Q: What does PBE give for monoclinic Si2CGe in No. 8 ((010) plane strained biaxially by -2.4%)?
A: The V/N is 15 Å³ per atom.

Q: What does PBEsol give for orthorhombic AlNiF5 in No. 71?
A: The net spin moment is 0.3 Bohr magnetons per atom.

Task: estimate the PBEsol result for HfSiO4 in F-43m.
Answer: CBM effective mass 0.65 m₀

Q: What does PBE+D3 give for tetragonal InHgO2 in No. 99 (with the lattice vectors of AuInO2)?
A: The density of electronic states g(E) within roughly 0.2 eV on either side of the Fermi level is 0.352 states/eV per atom.

Task: estimate the PBEsol result for tetragonal MnSrSbF in No. 129 ((001) plane strained biaxially by -0.75%).
Answer: net spin moment 0.0 Bohr magnetons per atom

Q: What does vdW-DF give for HfTiSi2 in Pmc21 (+3% biaxial strain in the (001) plane)?
A: The density of electronic states g(E) within roughly 0.4 eV on either side of the Fermi level is 0.354 states/eV per atom.

Measurements on V2NaO5 (Pmmn) find a = 3.611 Å (X-ray diffraction, on the paper's own axes). Measurements on V2NaO5 (α', Pmn21) find a density of 3.42 g/cm³ (directly measured density).
Q: What does r²SCAN give for alpha′-V2NaO5 (relaxed from the Pmn2_1 phase)?
A: The crystal density is 3.513 g/cm^3, the nearest-neighbor distance averaged over all atoms is 1.819 Å, the lattice parameter a is 3.594 Å, the b is 11.28 Å, the unit-cell parameter c is 4.778 Å and the shortest V nearest-neighbor distance is 1.622 Å.

Task: estimate the AM05 result for cubic Pt3La3As4 in No. 220 (remark: doubtful: it includes the strain energy of another functional's geometry).
Answer: formation energy -1.0 eV per atom

Q: What does PET-OMAD-S (machine-learned potential) give for tetragonal WHfC2 in No. 123?
A: The V/N is 11 Å³ per atom.

Task: estimate the r²SCAN result for tetragonal Mo2Nb in No. 139.
Answer: density of electronic states g(E) within roughly 0.2 eV on either side of the Fermi level 0.448 states/eV per atom and average band velocity magnitude at E_F 8.009 10⁵ m/s

Q: What does PBEsol give for hexagonal Mg2OS in No. 187 (under an applied pressure of 10 GPa)?
A: The lattice parameter a is 3.190 Å, the unit-cell parameter c is 5.627 Å, the crystal density is 3.238 g/cm^3, the nearest-neighbor distance averaged over all atoms is 2.275 Å and the average Mg-site bond length (8 nearest neighbors) is 2.444 Å.

Task: estimate the r²SCAN result for trigonal Al2Ta3Zr3C4 in No. 156.
Answer: density of electronic states g(E) within roughly 0.4 eV on either side of the Fermi level 0.310 states/eV per atom